First-principles data

MoS₂ (molybdenum sulfide) (space group P6̄m2, No. 187) (at 2 gigapascals) was studied in rev-vdW-DF2, where its mean atomic volume equals 17.7 Å^3/atom. Experiment gives MoS2 (R3m) at ambient pressure a volume of 17.68 Å³/atom (diffraction).

COSe (space group R3m, No. 160) was studied in DD-RSH-CAM, where its computed lowest direct bandgap equals 7.284 eV.

δ-TaN was studied in SCAN, where its N(E) within ~0.2 eV of EF equals 0.404 states/eV per atom and its avg. Fermi velocity vF equals 9.907 10⁵ m/s.

Within DFT (PBEsol), the Ca-Ag-In compound Ca₃Ag₄In₂ (space group C2/m, No. 12) (under uniaxial strain of +2.4% in the [100] direction) is found to have a mean atomic volume of 23.9 Å^3/atom.

Within BEEF-vdW, Ga₃Te₄ (gallium telluride) (space group C2/m, No. 12) is found to have a N(E) within ~0.2 eV of EF of 0.231 states/eV per atom.

Li₂YAsO₄ (space group P2/m, No. 10) was studied in HSE06 hybrid DFT, where its computed lowest direct bandgap equals 3.223 eV and its median optical transition energy E_med equals 7.441 eV.

Within r2SCAN+SOC, Cs₂NaVI₆ (cesium sodium vanadium iodide) (space group P3̄m1, No. 164) is found to have a net magnetic moment μ of 0.20 μ_B/atom.

Within rSCAN, ZrPdSi (zirconium palladium silicide) (space group P6₃mc, No. 186) (remark: doubtful: it includes the strain energy of another functional's geometry) is found to have an energy relative to the Pnma phase of 131.0 meV/atom.